Calculations on PbSnO₃ (No. 148) (constrained to the CdSnO₃ lattice) with DFT-PBEsol yield a calculated band gap of 1.87 eV. When unstrained PbSnO3 (Fd-3m) is measured, the band gap is 2.8 eV (powder, UV-vis diffuse reflectance).

With DFT-HSE06, we obtain for Pb₅SnS₅Se (No. 156) (+2.4% equibiaxial strain in (0001)) a calculated band gap of 0.46 eV.

With r2SCAN+SOC, we obtain for Ta₂NbWCu₂ (No. 65) a calculated band gap of 0.00 eV.

With LAK, we obtain for Rb₂NaBeF₆ (No. 225) a calculated band gap of 0.00 eV.

With DFT-HSE06, we obtain for Y₄Cu₂LiAgC₂ (No. 139) a calculated band gap of 0.00 eV.

With DFT-HSE06, we obtain for Co₄Ni₃Pt₃Cu₂ (No. 139) a calculated band gap of 0.00 eV.

Calculations on ZrSn2Se6 (C2/m) with r2SCAN+rVV10+SOC yield a calculated band gap of 0.20 eV.

With rev-vdW-DF2, we obtain for CsNa₂P (No. 166) a calculated band gap of 0.18 eV.

Calculations on Y₃Sc₂Ga₂N₇ (No. 139) (constrained to the Y₃Sc₂In₂N₇ lattice) with DFT-HSE06 yield a calculated band gap of 1.14 eV.

Calculations on kesterite-type Cu₂ZnGeTe₄ (uniaxial strain ∥ [100]: -1%) with DFT (LDA) yield a calculated band gap of 0.00 eV.

Calculations on wolframite-type ScTaO4 (P2/c) (+0.75% biaxial strain in the (010) plane) with DFT-HSE06 yield a calculated band gap of 5.75 eV.

Calculations on MgLuCu₃Ag (No. 160) (constrained to the MgScCu₃Ag lattice) with r2SCAN-L yield a calculated band gap of 0.00 eV.

Calculations on BiCuOTe (No. 129) with DFT-r2SCAN (remark: doubtful: the gap is so narrow that the bands may be crossed or inverted) yield a calculated band gap of 0.07 eV. In experiments on it, the band gap is 0.4 eV (approximate value).

With DFT (LDA), we obtain for CaPdO3 (Cmcm) a calculated band gap of 0.59 eV.

Calculations on γ-Si3N4 (Fd-3m) (+1.6% uniaxial strain along [001]) with M06 yield a calculated band gap of 5.61 eV. Experiment gives unstrained Si3N4 (c (cubic), Fd-3m) a band gap of 4.8 eV.

With optB88-vdW, we obtain for CuAgHgGeSe3Te (P1) a calculated band gap of 0.00 eV.

With HSE06+D3, we obtain for In2S2Se (R-3m) a calculated band gap of 1.21 eV.

With DFT-HSE06, we obtain for ordered AlAs₀.₈Sb₀.₂ (No. 160) a calculated band gap of 1.22 eV.

Calculations on Ta₅In₃ (No. 65) with DFT-r2SCAN yield a calculated band gap of 0.00 eV.

With RS-DDH, we obtain for MgHg2ZnTe4 (P3m1) a calculated band gap of 0.75 eV.

With DFT-HSE06, we obtain for SrAuZn₂Ge (No. 107) (constrained to the CaAuZn₂Ge lattice) a calculated band gap of 0.00 eV.

Calculations on La6Cd3In (Pmm2) with DFT-PBEsol yield a calculated band gap of 0.00 eV.

With rMGGAC, we obtain for CdMgS2 (P4/mmm) a calculated band gap of 1.49 eV.

Calculations on MgS (No. 186) with WC yield a calculated band gap of 3.30 eV.